When In2NSb [Pmn2_1, orthorhombic] is calculated with PBE, the V/N is 23.3 A^3/atom.
We ran PET-OMat-S (machine-learned potential) on Sr3Nb2S7 [C2/m, monoclinic] and found that its lowest zone-center optical phonon frequency (negative if imaginary) is -28.14 cm-1.
When MgMn5S3Se3 [P3m1, trigonal] is calculated with SevenNet-0 (machine-learned potential), the bulk modulus is 52 GPa.
In experiments on unstrained WS2 (2H, P63/mmc), the band gap is 1.35 eV (bulk). We ran GW (G0W0 from LDA) on WS2 [P6_3/mmc, hexagonal] ((0001) in-plane biaxial strain of +1%) and found that its theoretical electronic band gap is 1.33 eV.
When Fe3Co4 [R-3m] (+2.4% uniaxial strain along [11-20]) is calculated with MEAM (force field), the V/N is 11.5 A^3/atom.
Measurements on HfO2 (monoclinic, P21/c) find a smallest direct gap of 5.61 eV (powder, 300 K, diffuse reflectance). We ran GW (G0W0 from PBE) on rutile HfO2 [P42/mnm] and found that its theoretical Eg^dir is 5.525 eV.
When CaCuVF6 [P-31c] is calculated with PBE+U, the formation energy from the elements is -3.08 eV/atom.
When CoNiGe [P3m1, trigonal] is calculated with PET-OMat-S (machine-learned potential), the formation energy from the elements is -0.19 eV/atom.
We ran LDA on TiMn2 Laves phase ((0001) in-plane biaxial strain of -2.25%) and found that its DOS near EF (about ±0.4 eV) is 1.272 states/eV per atom, its ΔE vs. the undeformed cell is 13.51 meV atom⁻¹ and its ⟨σ∥⟩ (tension positive) is -8.900 GPa.
We ran PBEsol on zincblende MnN [F-43m, cubic] (+2% equibiaxial strain in (110), other strain components zero) and found that its avg. NN distance rNN is 1.843 Å, its smallest first-neighbour distance of nitrogen is 1.843 Å and its first-shell N bond distance (max.) is 1.849 Å.
We ran r2SCAN on Al2Se3 [R3, rhombohedral] ((0001) in-plane biaxial strain of +2.25%) and found that its out-of-plane strain normal to (0001) is -1.097 %.
We ran PBEsol on Rb2BaMgP2O8 [P-3m1, trigonal] and found that its theoretical Eg^dir is 5.430 eV.
We ran PBE on Zr2N2O [P2_1/m, monoclinic] and found that its lowest zone-center optical phonon frequency (negative if imaginary) is -41.48 cm-1.
We ran GFN1-xTB (tight binding) on WSeS [P-6m2] (-1.5% uniaxial strain along [11-20]) and found that its V/N is 17.7 A^3/atom.
We ran MACE-MPA-0 (machine-learned potential) on HfNb3O8 [Pmmm, orthorhombic] (remark: without LO-TO splitting) and found that its highest-frequency Γ mode without LO–TO splitting is 627 cm-1.
We ran SevenNet-0+D3(BJ) (machine-learned potential) on WSeTe [P-3m1, trigonal] (+2% equibiaxial strain in (0001), other strain components zero) and found that its lowest zone-center optical phonon frequency (negative if imaginary) is 14.60 cm-1.
When CdMnSe2 [Pm, monoclinic] is calculated with PBEsol, the conduction-band effective mass is 0.15 m_e.
When Pt2Pd2GeSi3 [Pm, monoclinic] (under uniaxial strain of -2.25% in the [010] direction) is calculated with SevenNet-l3i5 (machine-learned potential), the ΔE vs. the undeformed cell is 1.383 meV atom⁻¹ and the uniaxial stress (tension positive) is -1.236 GPa.
We ran SevenNet-0 (machine-learned potential) on MgZn5O6 [Cm] (-3.6% biaxial strain in the (001) plane, other dimensions held) and found that its ΔE vs. the undeformed cell is 32.00 meV atom⁻¹ and its ⟨σ∥⟩ (tension positive) is -12.33 GPa.
When Si [Pm-3m] (at 10 GPa) is calculated with LDA, the DOS near EF (about ±0.2 eV) is 0.398 states/eV per atom and the Fermi-surface average of vF is 13.31 10⁵ m/s.
When CoPtSi2 [Pm, monoclinic] is calculated with LDA, the formation energy from the elements is -0.73 eV/atom.
We ran PBE on ZrWSb2O2 [Cm, monoclinic] and found that its average distance from the Sb site to its first coordination shell is 2.826 Å.
When rhombohedral Ni3Se2 [R32] (-1.5% biaxial strain in the (0001) plane) is calculated with PBEsol, the out-of-plane strain normal to (0001) is 1.130 %.
We ran PBEsol on Na4Br3Cl [Pm-3m, cubic] (+2% equibiaxial strain in (001), other strain components zero) and found that its harmonic mean of the directional hole effective masses is 1.047 m_e, its ΔE vs. the undeformed cell is 2.187 meV atom⁻¹ and its ⟨σ∥⟩ (tension positive) is 1.017 GPa.
When SiTi [I-4m2, tetragonal] (at the lattice parameters of SiSn) is calculated with PBEsol, the DOS near EF (about ±0.2 eV) is 0.548 states/eV per atom and the Fermi-surface average of vF is 2.986 10⁵ m/s.
When Hf4SSe7 [Cm] is calculated with PBE0@PBE, the theoretical Eg^dir is 1.768 eV.
We ran HSE06@PBE on Al6PAs3Sb2 [Pmm2, orthorhombic] (under uniaxial strain of +2.4% in the [010] direction) and found that its theoretical electronic band gap is 1.30 eV.
When ZnPbPAs [I2_12_12_1, orthorhombic] is calculated with PET-OMAD-S (machine-learned potential), the formation energy from the elements is 0.05 eV/atom.
When GaAlN2 [P3m1] (+2% biaxial strain in the (0001) plane) is calculated with PBE, the a is 3.236 Å, the lattice constant c is 15.27 Å, the mass per unit volume is 4.488 g/cm³, the avg. NN distance rNN is 1.938 Å, the smallest first-neighbour distance of aluminum is 1.910 Å and the first-shell Al bond distance (max.) is 1.950 Å.
As measured, unstrained C (Fd-3m) has a volume of 5.67 Å³/atom (323 K, diffraction). When C [R-3m, rhombohedral] ((0001) in-plane biaxial strain of -0.8%) is calculated with LDA, the V/N is 8.7 A^3/atom.
We ran AM05 on Si5C3Ge2 [R3m] (at 1.5 GPa) and found that its theoretical electronic band gap is 0.00 eV.
When Ge2Si [P3m1, trigonal] ((0001) in-plane biaxial strain of +1.5%) is calculated with PBEsol, the V/N is 22.5 A^3/atom.